Simulation summary

At the SevenNet-0 (machine-learned potential) level, BaSrTi2O6 (I4mm) shows a V/N of 13.0 Å^3/atom. At the SevenNet-l3i5 (machine-learned potential) level, TiTaCSi (R3m) (at 1.5 GPa) shows a V/N of 13.2 Å^3/atom. According to GFN1-xTB (tight binding), Ti2VCN2 (C2/m) (C2/m order) has a V/N of 8.7 Å^3/atom. According to PET-OMat-S (machine-learned potential), TiPtNi2Si4 (Pm) (at 10 GPa) has a V/N of 13.1 Å^3/atom. At the GGA-PBEsol level, Sr2ZrTiO6 (Amm2) shows a V/N of 13.1 Å^3/atom. According to optB88-vdW, α-SnO (P4/nmm) has a V/N of 19.1 Å^3/atom. Experimentally, SnO (P4/nmm) has a volume of 18.13 Å³/atom (296 K, diffraction). At the LDA level, CuSiO3 (Pmn21) shows a V/N of 11.5 Å^3/atom. As measured, CuSiO3 (R-3) has a volume of 15.50 Å³/atom (diffraction). At the GGA-PBEsol level, Cu2AuAg (Pmm2) (-0.5% biaxial strain in the (001) plane) shows a V/N of 14.3 Å^3/atom.